DFT results

Cd2GeSiAs4 (I-4)
functional: SOGGA
calculated band gap: 0.24 eV

Sc2RuPd (P4/mmm)
functional: SevenNet-0 (machine-learned potential)
formation energy: -0.83 eV per atom

Mg2HgZnTe4 (P-4m2)
functional: BEEF-vdW
elastic constant C13: 28.00 GPa
elastic constant C33: 45.41 GPa
elastic constant C44: 18.65 GPa
Poisson's ratio (Hill average): 0.320
longitudinal speed of sound in a polycrystal: 3.250 km/s
transverse speed of sound in a polycrystal: 1.674 km/s

Au3Si (I4/mcm)
functional: HSE06
remark: doubtful: it includes the strain energy of another functional's geometry
formation energy: 0.18 eV per atom

Ba2CaSeO6 (Fm-3m)
functional: GGA-PBEsol
formation energy: -2.28 eV per atom

diyttrium carbide (Y2C) (P63/mmc)
functional: rSCAN
remark: doubtful: it includes the strain energy of another functional's geometry
energy relative to the R-3m structure: 32.84 meV/atom

β-gallium(II) sulfide (P63/mmc), started as P63/mmc
functional: DD-RSH-CAM
calculated smallest direct gap: 3.107 eV
experimental value: smallest direct gap = 2.92 eV (modulated reflectance at room temperature)

ZnCd3SSe2Te (Cm), +1% uniaxial strain along [010]
functional: HSE06
remark: without LO-TO splitting
highest zone-center phonon: 263 cm⁻¹